Simulation summary

r2SCAN0 run on CdNa₂Ge₂S₆ (Cc), on the r2SCAN structure finished: calculated minimum direct band gap = 4.39 eV
AM05, Reuss's bound, as under hydrostatic pressure run on CrPdO₂ delafossite finished: bulk modulus K = 154 GPa
PBE+D3 run on Au (Fm-3m) finished: average volume per atom = 17.3 Å³ per atom [experiment: volume 16.96 Å³/atom (diffraction)]
r2SCAN run on wurtzite BeO (P63mc) finished: a = 2.695 Å, lattice parameter c = 4.375 Å [experiment: a = 2.7, c = 4.39 Å (hexagonal)]
r2SCAN run on KTaO3 (Pm-3m) finished: highest Γ phonon frequency (with NAC) = 807 1/cm
LDA run on isoferroplatinum (Pt₃Fe) finished: heat of formation = -0.13 eV per atom [experiment: formation enthalpy -82.78 kJ/mol (high-temperature direct synthesis calorimetry)]
optB86b-vdW run on Na₂SO₃ (P-3) finished: heat of formation = -1.79 eV per atom [experiment: formation enthalpy -260.6 kcal/mol (hexagonal)]
HSE06 run on CaCuP2O7 (P21/c), on the r2SCAN+U structure (remark: on the structure from r²SCAN+U) finished: ε∞ = 2.83
PBE0 run on Ba6Al4(B6O13)(B6O14)(BO3)2 (P-1) finished: heat of formation = -2.87 eV per atom
PBE run on Sn₄As₃ (R-3m) finished: a = 4.150 Å, lattice parameter c = 36.819 Å [experiment: a = 4.09, c = 36.06 Å (laitakarite type)]
r2SCAN+D4 run on HoN (Fm-3m) (remark: 4f levels left out) finished: calculated minimum direct band gap = 0.79 eV [experiment: HoN (Fm-3m): smallest direct gap 1.48 eV (film, optical spectroscopy)]
r2SCAN run on sulvanite VCu₃S₄ (P-43m) (remark: the highest polar mode's) finished: TO phonon frequency at Γ = 450 1/cm
rVV10 run on beta-brass (ZnCu) (Pm-3m) finished: a = 2.978 Å [experiment: a = 2.94 Å (β-brass, CsCl type, 298 K)]
revTPSS run on KOs2O6 (Fd-3m) finished: net spin moment = 0.00 μ_B/atom
revPBE+D3 run on CaSnO3 (Pnma) finished: bulk modulus K = 147 GPa [experiment: bulk modulus 162.6 GPa (single crystal, single-crystal X-ray diffraction under pressure)]
PBE0 run on orthopyroxene-type MnGeO₃ (remark: in its own antiferromagnetic order) finished: net spin moment = 0.00 μ_B/atom